ScCuZnAl (F$\bar{4}$3m) was studied in DFT-HSE06, where its calculated band gap equals 0.0 eV.

Within DFT-PBEsol, CoFeBi$_2$O$_8$ (Cmmm) (at a pressure of 3 GPa) (remark: doubtful: two programs disagree under PBEsol) is found to have a reflectance (589 nm) of 39.50 % and an imaginary refractive index (589 nm) of 2.021.

Within r2SCAN+D3(BJ), bromoform (CHBr3) (P63) (at 4.5 GPa) is found to have an average volume per atom of 19 Å3/atom.

C$_4$Br$_6$ (C2/m) was studied in r2SCAN+D3(BJ), where its average Br-site bond length (first coordination sphere) equals 1.960 Å.

Within WC, YTaN$_2$O (P4mm) (remark: doubtful: it relaxed to a cell whose proportions differ from the given one's by over 8%) is found to have a calculated lowest direct bandgap of 1.164 eV. In the lab, YTaN2O (alloy, Pnma) shows a band gap of 2.1 eV (diffuse reflectance).

K$_2$Al$_3$ (I4/mmm) was studied in DFT-r2SCAN, where its average volume per atom equals 30 Å3/atom.

Within DFT-r2SCAN, Li$_4$CdN$_2$ (C2/m) (biaxial ε$_∥$ = -1.2%, (0001) plane) (remark: doubtful) is found to have an electron band mass of 0.59 m_0.

Ba2Zn2GeSn (P-6m2) was studied in DFT-r2SCAN, where its density of states within about 0.2 eV of the Fermi energy equals 0.220 states/eV per atom.

Mg3Hg2SeTe4 (R3m) (on the lattice of Cd3Hg2SeTe4) was studied in DFT-HSE06, where its calculated lowest direct bandgap equals 1.097 eV.

SiH$_8$ (I$\bar{4}$m2) (at a pressure of 2 GPa) was studied in r2SCAN+D3(BJ), where its softest optical mode frequency at q = 0 (negative if unstable) equals 61.19 cm-1.

C$_{14}$H$_{22}$CuN$_4$ (P$\bar{1}$) (at a pressure of 1 GPa) was studied in DFT (LDA), where its magnetic moment per atom equals 0.0 μB per atom.

Within PBEsol+SOC, PrScOS2 (P4/nmm) is found to have a magnetic moment per atom of 0.3 μB per atom.

NbMo$_7$ (P4/mmm) was studied in DFT-HSE06, where its calculated band gap equals 0.0 eV.

β-stannous selenide (Cmcm) (biaxial ε$_∥$ = -1.5%, (001) plane) was studied in rVV10, where its average volume per atom equals 28 Å3/atom. As measured, unstrained SnSe (Fm-3m) has a volume of 27.27 Å³/atom (diffraction).

Within DFT-PBEsol, NiAgPt5 (R3m) is found to have a magnetic moment per atom of 0.2 μB per atom.

Within MACE-MPA-0 (machine-learned potential), TaNb$_2$WC$_4$ (R3m) (ordered R3m structure with 10% unlike-atom pairs) is found to have a formation energy per atom of -0.4 eV/atom.

Within DFT (LDA), Ti3Nb3Ir2 (Pmm2) (remark: doubtful: it includes the strain energy of another functional's geometry) is found to have a formation energy per atom of -0.5 eV/atom.

Within DFT-HSE06, Cd$_3$HgS$_4$ (Pmm2) is found to have an average volume per atom of 26 Å3/atom.

RbPbRhF$_6$ (F$\bar{4}$3m) (at a pressure of 4 GPa) was studied in GLLB-SC (remark: doubtful: the differences between the cells may be largely numerical noise or rounding), where its electron band mass equals 1.65 m_0.

HF$_3$ (P2$_1$/m) was studied in r2SCAN+D3(BJ) (remark: doubtful: it relaxed to a cell whose proportions differ from the given one's by over 8%), where its median optical transition energy E$_{med}$ equals 11.37 eV.

Mn$_3$Sn$_2$ (Pnma) was studied in PET-OMat-S (machine-learned potential), where its average volume per atom equals 17 Å3/atom.

sulfurous anhydride (SO$_2$) (Aea2) (at a pressure of 2 GPa) was studied in GW (G0W0 from r2SCAN), where its calculated band gap equals 6.0 eV.

Ga$_7$As$_4$Sb$_3$ (R3) was studied in SevenNet-l3i5 (machine-learned potential) (remark: without LO-TO splitting), where its highest-frequency Γ mode without LO–TO splitting equals 214 cm-1.

Within OFR2, GaAlNSb (P3m1) is found to have an average volume per atom of 19 Å3/atom.